Computed values

| crystal | symmetry | system | theory | remark | result | measured |
|---|---|---|---|---|---|---|
| antiperovskite tetracobalt nitride | - | biaxially strained by +0.75% in the (001) plane | AM05 | - | mean density of states in a window of roughly ±0.2 eV centred on EF 1.361 states/eV per atom; spin polarization near the Fermi level -78.69 %; maximum site-projected spin moment 1.899 Bohr magnetons; energy difference ΔE with respect to the unstrained lattice 1.718 meV atom⁻¹; average in-plane stress (tensile positive) 3.744 GPa | Co4N (Pm-3m): ordered moment = 1.75 μB (film, for Co, 17 K, polarised neutron reflectivity at 0.5 T) |
| GaNi2Ti | #123 | - | PET-OMat-S (machine-learned potential) | - | lowest q = 0 optical phonon frequency ν_opt (minus sign if imaginary) 133.6 cm-1 | - |
| Ta2SnO6 | C2/c | -1.5% biaxial strain in the (010) plane | DD-RSH-CAM | - | calculated E_gap 3.5 eV | - |
| CoNi3S4 | P-43m | - | PBEsol+DMFT | - | maximum dynamically screened moment of a d shell in the paramagnetic state 0.356 Bohr magnetons; largest instantaneous d-shell magnetic moment 1.527 Bohr magnetons; quasi-particle mass in units of the bare band mass 1.389 | - |
| HgAuZr4C2 | #187 | - | r²SCAN | - | ρ_calc 9.326 g cm⁻³; mean nearest-neighbour distance 2.490 Å; a-axis lattice constant 3.347 Å; lattice parameter c 14.44 Å; avg. NN distance at the Zr site (3 neighbors) 2.315 Å | - |
| C6H4Br2O2S | Pc | - | r²SCAN+rVV10 | - | calculated smallest valence-to-conduction band gap at the same k-point 3.334 eV | - |
| Cu4TaHf3 | #123 | - | MACE-MPA-0 (machine-learned potential) | - | V/N 16 Å3/atom | - |
| Ti2SiGeO8 | I-4m2 | on the lattice of Zr2SiGeO8 | GGA-PBEsol | - | strong-absorption edge at α = 10 × 10⁴ cm⁻¹ 2.547 eV; reflectivity R(λ = 589 nm) 24.77 %; n(589 nm) 2.982; extinction coefficient k at 589 nm 0.002; n(193 nm) 1.308; extinction coefficient k at 193 nm 1.605 | - |
| CsNa2Bi | R-3m | - | r²SCAN | - | second-order elastic constant C13 1.55 GPa; second-order elastic constant C33 11.16 GPa; second-order elastic constant C44 4.89 GPa; Poisson's ratio νH in the Hill approximation 0.183; longitudinal wave speed cL in a polycrystal 2.335 km/s; polycrystalline transverse sound velocity 1.454 km/s | - |
| Sn2Te3 | R-3m | - | r²SCAN | - | mean density of states in a window of roughly ±0.2 eV centred on EF 0.341 states/eV per atom | - |
| Cu2CdSiTe4 | Aem2 | - | r²SCAN | - | V/N 28 Å3/atom | - |
| Na2CsSbSe4 | #121 | - | GGA-PBEsol | without LO-TO splitting | ω_max(Γ) 250 cm-1 | - |
| Ga7Ni2Sc | #139 | fixed ScPt2Ga7 cell | vdW-DF3-opt1 | - | mean density of states in a window of roughly ±0.2 eV centred on EF 0.313 states/eV per atom | - |
| Al2CoCu2Nb | #51 | +1% [010] uniaxial strain | HSE | - | calculated E_gap 0.0 eV | - |
| Zn4Ru2Y3 | #12 | biaxially strained by +3% in the (001) plane | GGA-PBEsol | - | V/N 19 Å3/atom | - |
| HgAuSc | #123 | - | DFT-LDA | - | mean density of states in a window of roughly ±0.2 eV centred on EF 0.470 states/eV per atom | - |
| Hg2PdTl2Cl8 | #12 | - | r²SCAN+rVV10 | - | V/N 26 Å3/atom | volume = 27.05 Å³/atom (diffraction) |
| AlNi3WMo2Ge2 | #6 | - | r²SCAN+rVV10 | doubtful: it includes the strain energy of another functional's geometry | formation energy -0.1 eV atom⁻¹ | - |
| GaNi9Sc2 | #123 | - | r²SCAN | doubtful; without LO-TO splitting | ω_max(Γ) 291 cm-1 | - |
| Be2SnCdTe4 | #5 | - | HSE | - | calculated E_gap 0.8 eV | - |
| GaFeMn14 | #38 | - | GGA-PBEsol | doubtful | V/N 11 Å3/atom | - |
| PdCo2SiO4 | #42 | +3% biaxial (001) strain at constant perpendicular cell length | HSE | - | net spin moment 0.8 μB/atom | - |
| PtIrZn6 | #123 | - | r²SCAN | - | V/N 14 Å3/atom | - |
| TaNbN2 | P-3m1 | -0.75% biaxial strain in the (11-20) plane | PBEsol+DMFT | - | maximum dynamically screened moment of a d shell in the paramagnetic state 0.058 Bohr magnetons; largest instantaneous d-shell magnetic moment 1.599 Bohr magnetons; quasi-particle mass in units of the bare band mass 1.061 | - |